## Mg2ZnAs2 (P3m1)
B3LYP results
theoretical largest eigenvalue gap in the neighborhood of the Fermi level: 1.564 eV
theoretical energy gap between occupied and unoccupied states: 1.564 eV

## molybdenum triiodide (MoI3) (Pmmn), neutral I vacancy (V_I) (site 3 of 4), simulation box of 32 atoms
HSE06 hybrid DFT results
theoretical largest eigenvalue gap in the neighborhood of the Fermi level: 1.326 eV
theoretical energy gap between occupied and unoccupied states: 1.326 eV
M_tot per cell: 1 μ_B
largest atomic spin magnetic moment: 2.676 μ_B

## FeLa2LiO6 (R-3), F substituting for O (F_O), 1-in-24 replacement
r2SCAN+rVV10 results
remark: not the ground state
theoretical largest eigenvalue gap in the neighborhood of the Fermi level: 0.999 eV
theoretical energy gap between occupied and unoccupied states: 0.000 eV

## TiSn2O4 (P42/mbc), Ge substituting for Sn (Ge_Sn), 1-in-8 replacement
WC results
theoretical largest eigenvalue gap in the neighborhood of the Fermi level: 0.973 eV
theoretical energy gap between occupied and unoccupied states: 0.973 eV
experiment: undoped TiSn2O4 (P42/mbc): band gap 1.5 eV (powder, surface photovoltage spectroscopy)

## InCuRa2O4 (P4/mmm)
HSE06 hybrid DFT results
theoretical largest eigenvalue gap in the neighborhood of the Fermi level: 2.733 eV
theoretical energy gap between occupied and unoccupied states: 2.733 eV

## AgGaO2 (Pna21)
DD-RSH-CAM results
theoretical largest eigenvalue gap in the neighborhood of the Fermi level: 3.031 eV
theoretical energy gap between occupied and unoccupied states: 3.031 eV
experiment: band gap 2.18 eV (β, cristobalite structure)

## ZnMg3O4 (C2/m), Li substituting for Mg (Li_Mg) (site 3 of 3), 1-in-12 replacement
TASK results
theoretical largest eigenvalue gap in the neighborhood of the Fermi level: 4.342 eV
theoretical energy gap between occupied and unoccupied states: 0.000 eV

## In8As7Sb (P-4m2), neutral As vacancy (V_As) (site 1 of 3), simulation box of 32 atoms
HSE06 hybrid DFT results
theoretical largest eigenvalue gap in the neighborhood of the Fermi level: 0.672 eV
theoretical energy gap between occupied and unoccupied states: 0.000 eV

## AlCsSe2 (Ama2), Si substituting for Al (Si_Al), 1-in-8 replacement
r2SCAN meta-GGA results
theoretical largest eigenvalue gap in the neighborhood of the Fermi level: 1.638 eV
theoretical energy gap between occupied and unoccupied states: 0.823 eV

## Pb7S5SeTe (Imm2), neutral S vacancy (V_S) (site 3 of 5), simulation box of 28 atoms
DFT-LDA results
theoretical largest eigenvalue gap in the neighborhood of the Fermi level: 0.312 eV
theoretical energy gap between occupied and unoccupied states: 0.312 eV

## Pb8S3SeTe4 (R-3m), Cd substituting for Pb (Cd_Pb) (next to 2 S, 1 Se and 3 Te), 1-in-16 replacement
r2SCAN+rVV10 results
theoretical largest eigenvalue gap in the neighborhood of the Fermi level: 0.775 eV
theoretical energy gap between occupied and unoccupied states: 0.775 eV

## Sn2RbBr5 (Fmmm), Na substituting for Rb (Na_Rb), 1-in-4 replacement
SOGGA11 results
theoretical largest eigenvalue gap in the neighborhood of the Fermi level: 2.244 eV
theoretical energy gap between occupied and unoccupied states: 2.244 eV
experiment: undoped Sn2RbBr5 (I4/mcm): optical gap 3.08 eV (powder, 295 K, diffuse reflectance)